Calculations on trigonal Hf₃ZrBi₂As₂ (P3m1) with PBEsol yield a cell volume per atom of 22 Å³ per atom.
With PET-OMAD-S (machine-learned potential), we obtain for CdHg2SeTe2 (C2) a cell volume per atom of 29 Å³ per atom.
Calculations on tetragonal KMoPO₅Cl (P4/nmm) with PBEsol yield a cell volume per atom of 17 Å³ per atom.
With MACE-MPA-0+D3(BJ) (machine-learned potential), we obtain for SbSeBr (P3m1) a cell volume per atom of 31 Å³ per atom.
When TaB (Cmcm) is measured, the volume is 11.21 Å³/atom (diffraction). Calculations on monoclinic tantalum monoboride (TaB) (P2₁/m) with PBEsol yield a cell volume per atom of 11 Å³ per atom.
With r2SCAN, we obtain for orthorhombic Sn₂PbCdTe₄ (Cmmm) a cell volume per atom of 32 Å³ per atom.
Calculations on orthorhombic Al₂B₃As₃Sb₂ (Imm2) with r2SCAN+D3(BJ) yield a cell volume per atom of 19 Å³ per atom.
Calculations on cubic Cs₂RbScF₆ (Fm-3m) with SevenNet-0 (machine-learned potential) yield a cell volume per atom of 22 Å³ per atom.
Calculations on triclinic Al₂Ga₄P₅As (P1) with PET-OMAD-S (machine-learned potential) yield a cell volume per atom of 21 Å³ per atom.
With PBEsol, we obtain for Fe2NiW (P4/mmm) a cell volume per atom of 11 Å³ per atom.
Calculations on hexagonal MgCuP (P6₃mc) with r2SCAN+rVV10 yield a cell volume per atom of 15 Å³ per atom.
Calculations on Ni6CuAgSnPb11 (Pm) with SevenNet-0 (machine-learned potential) yield a cell volume per atom of 23 Å³ per atom.
With SevenNet-0 (machine-learned potential), we obtain for monoclinic RhAg₂F₈ (C2/m) a cell volume per atom of 15 Å³ per atom.
With r2SCAN, we obtain for tetragonal HfTaNb (I4mm) a cell volume per atom of 19 Å³ per atom.
Calculations on orthorhombic In₃As₂Sb (Cmc2₁) with PBEsol yield a cell volume per atom of 30 Å³ per atom.
Calculations on HfTa4C2N2 (C2/m) with r2SCAN yield a cell volume per atom of 12 Å³ per atom.